First-principles data

Crystal, Space group, Method, Result, measured
Cr₂P₅O₁₅, P2/c, r2SCAN+U, theoretical minimum vertical gap between the valence and conduction bands 0.29 eV, -
NaUBrCl4, C2/m, hybrid DFT (HSE06), maximum absolute local magnetic moment on U (atomic-sphere integration) 1.86 Bohr magnetons, -
HfVNi₂Cu₂Al₂, P-4m2, DFT (r2SCAN), Hf 5d projected DOS at the Fermi level (states/eV per Hf atom) 0.36; V 3d projected DOS at the Fermi level (states/eV per V atom) 0.73; Ni 3d projected DOS at the Fermi level (states/eV per Ni atom) 0.35; Cu 3d projected DOS at the Fermi level (states/eV per Cu atom) 0.038; Al 3p projected DOS at the Fermi level (states/eV per Al atom) 0.14, -
Ba₃CmSe₇, Imm2, r2SCAN+rVV10, NN Se–Se separation 2.36 Å; minimum Cm–Se interatomic distance 2.94 Å; Ba–Se nearest-neighbor distance 3.26 Å, -
K₂PbCdI₆, R3, r2SCAN+rVV10, distance to the convex hull 49 meV per atom; cohesive energy 2.56 eV per atom; ρ_calc 4.56 g/cm3; ΔE_f with SOC -1.029 eV per atom, -
InTe, C2/m, r2SCAN+rVV10, E_f -0.41 eV per atom, "InTe (I4/mcm): formation enthalpy -71.2 kJ/mol, or -0.369 eV/atom (298.15 K, direct synthesis in a calorimetric bomb)"
Nb2Rh2In, P4/mbm, DFT (r2SCAN), lightness (L*) 80; color coordinate a* -1; CIELAB yellow-blue coordinate b* 3; C* (CIELAB color) 3, -
SrCuGa₂Al, I-4m2, DFT (r2SCAN), σ_abs/V for a small spherical nanoparticle in water at λ = 400–700 nm 15 μm²/μm³; σ_abs/V for a small spherical nanoparticle in water at λ = 700–1350 nm 9.1 μm²/μm³, -
MgPaPuO₆, P-31c, DFT (r2SCAN), electron effective mass for density of states calculations 37 mₑ; effective density of states in the conduction band at 300 K 5.7e+21 cm⁻³; ΔE to next CB (same spin) 0.00 eV; opposite-spin CB edge relative to the overall CB minimum 0.36 eV; effective mass of holes 4.5 mₑ; hole density-of-states effective mass 4.0 mₑ, -
VPd₃Pt₃, P6₃/m, DFT (r2SCAN), average volume per atom 14.7 A^3/atom, -
Tl₃TaSeS₃, R3m, r2SCAN+rVV10, average volume per atom 28.7 A^3/atom, -
olivine lithium cobalt arsenate, -, r2SCAN+U, theoretical electronic band gap 2.99 eV, -